Computed values

intermetallic TaCu5 (P6_322, #182)
functional: DFT (PBE)
V/N: 13 Å³ per atom

Pb3CdSn2Te6 (Amm2), -1% biaxial strain in the (100) plane
functional: DFT (PBE)
strain energy: 2.776 meV/atom
half-trace of the in-plane stress tensor (compression negative): -1.164 GPa

titanium molybdenum nitride TiMoN2 (P-6, #174)
functional: PET-OMat-S (machine-learned potential)
V/N: 11 Å³ per atom

silver aluminum vanadium oxide Ag4AlVO6 (F222, #22), uniaxially strained by +3% along [010]
functional: DFT (PBE)
V/N: 13 Å³ per atom

LiPF6 (R-3, #148), (0001)-plane biaxial strain: +2%
functional: mBJ
conduction-band effective mass: 1.64 mₑ

HfRuNiSi2 (I-4m2)
functional: PET-OMat-S (machine-learned potential)
formation energy per atom: -0.7 eV/atom

GeP, two-dimensional crystal, +2.25% in-plane biaxial strain
functional: WC
electron affinity χ: 4.1 eV

Cu2Cd2N (P4/mmm), at 6 GPa
functional: LAK
calculated bandgap: 0.0 eV

Hf3Zr2N5 (C2/m), +4.5% biaxial strain in the (001) plane, other dimensions held
functional: DFT (PBE)
electronic density of states near the Fermi level (within about 0.2 eV): 0.357 states/eV per atom
strain energy: 81.84 meV/atom
half-trace of the in-plane stress tensor (compression negative): 22.13 GPa

Cu2O (Pn-3m)
functional: DFT (PBEsol)
Voigt–Reuss–Hill shear modulus: 4.38 GPa
VRH Young's modulus: 13.01 GPa
elastic constant C11: 144.8 GPa
elastic constant C12: 128.4 GPa
elastic constant C44: 2.81 GPa
observed: shear modulus 10.35 GPa (cuprite), Young's modulus 30.1 GPa, C11 121 GPa, C12 108.6 GPa (cuprite, 293 K), C44 12.1 GPa (pulse-echo)

intermetallic Ni3Sn3Bi (Cm, #8)
functional: vdW-DF2
electronic density of states near the Fermi level (within about 0.2 eV): 0.655 states/eV per atom

magnesium zinc oxide Mg2ZnO3 (P-3m1, #164), +2.4% (0001) biaxial strain, out-of-plane dimension fixed
functional: GW (G0W0@PBE)
calculated smallest direct gap: 5.205 eV